Computed values

compound & symmetry & case & measured & functional & remark & E$_{f}$ [eV per atom] \\
\hline
TiHfO$_{4}$ (titanium hafnium oxide) & Pmma & - & TiHfO4 (orthorhombic alpha-PbO2 type, disordered, Pbcn): formation enthalpy -2034 kJ/mol (powder, 298 K, oxide-melt solution calorimetry with tabulated oxide enthalpies) & MACE-MPA-0 (machine-learned potential) & - & -3.31 \\
B2NP & P3m1 & - & - & PBE & - & -0.29 \\
MoReTe$_{4}$ (molybdenum rhenium telluride) & P-6m2 & - & - & r2SCAN+rVV10 & doubtful: it includes the strain energy of another functional's geometry & -0.05 \\
MgCo$_{6}$Ge$_{6}$ (magnesium cobalt germanide) & P6/mmm & - & - & PET-OMat-S (machine-learned potential) & - & -0.22 \\
Li-La-Sn compound Li$_{2}$LaSn & Fm-3m & - & - & RPBE+D3 & - & -0.54 \\
ZrGe$_{2}$SiSe$_{8}$ & C2/m & - & - & LDA & - & -0.31 \\
AgCuAl & Imm2 & - & - & MACE-MPA-0 (machine-learned potential) & - & -0.10 \\
ScBa$_{2}$Cu$_{3}$O$_{7}$ (scandium barium copper oxide) & Pmmm & - & - & PBE & doubtful: it includes the strain energy of another functional's geometry & -1.73 \\
SnPtS$_{4}$ (tin platinum sulfide) & P3m1 & - & - & MACE-MPA-0+D3(BJ) (machine-learned potential) & - & -0.49 \\
CuGeO2 & - & sheet & - & PBE & - & -0.69 \\
Co-In-Ni compound CoInNi & P3m1 & - & - & PBEsol & - & 0.36 \\
Fe-Pt-Pd-Ni compound Fe$_{2}$PtPdNi$_{4}$ & Pmmm & - & - & PBEsol & - & -0.10 \\
LaBCO & Pmmm & - & - & MACE-MPA-0 (machine-learned potential) & - & -1.94 \\
NaScMn$_{2}$O$_{4}$ (sodium scandium manganese oxide) & P4/nmm & - & - & PBE+U & - & -2.26 \\
Sr$_{2}$TiNbO$_{6}$ (strontium titanium niobium oxide) & P4/mmm & - & - & PBE & - & -3.00 \\
MgSn$_{2}$O$_{3}$ (magnesium tin oxide) & P2$_{1}$/m & - & - & PBEsol & - & -1.69 \\
Na$_{4}$Mg$_{2}$SeS$_{3}$ & P1 & - & - & PBEsol & - & -1.10 \\
Al8Se7S & Pm & - & - & r2SCAN+D3(BJ) & - & -0.84 \\
Al$_{2}$SbAs & P-4m2 & - & - & SevenNet-l3i5 (machine-learned potential) & - & -0.30 \\
In3Ga4AlSb8 & Pm & - & - & r2SCAN+rVV10 & - & -0.19 \\
RuCoSi$_{4}$ (ruthenium cobalt silicide) & R-3m & - & - & PBE & - & -0.36 \\
NbWO4 & I-4m2 & - & - & LDA & - & -2.60 \\
iron dichloride & - & nanosheet & - & r²SCAN & - & -1.05 \\
Sr$_{2}$HgB$_{2}$O$_{6}$ & R-3m & - & - & PBE & - & -2.25 \\
CoNiB & Fmmm & - & - & PBE & doubtful: it includes the strain energy of another functional's geometry & -0.25 \\
Sn$_{2}$Si$_{4}$C$_{5}$Ge & Pm & - & - & r²SCAN & doubtful: it includes the strain energy of another functional's geometry & 0.24 \\
germanium(II) selenide & Ibam & - & GeSe (Pnma): formation enthalpy -50.3 kJ/mol (298.15 K, fluorine combustion calorimetry) & PET-OMAD-S (machine-learned potential) & doubtful: it includes the strain energy of another functional's geometry & -0.14 \\
VW4Si10 & I4/mmm & - & - & PET-OMAD-S (machine-learned potential) & - & -0.46 \\
InAlN2 & P-4m2 & - & - & MACE-MPA-0+D3(BJ) (machine-learned potential) & - & -0.75 \\
CsCuI$_{3}$ (cesium copper iodide) & P6$_{3}$/mmc & - & - & PET-OMat-S (machine-learned potential) & - & -0.77 \\
ZrSiO4 & F222 & - & ZrSiO4 (phase not stated): formation enthalpy -2033 kJ/mol (298 K) & PBEsol & - & -2.91 \\
HgZnSeTe & P3m1 & - & - & PET-MAD-S 1.6 (machine-learned potential) & - & -0.45 \\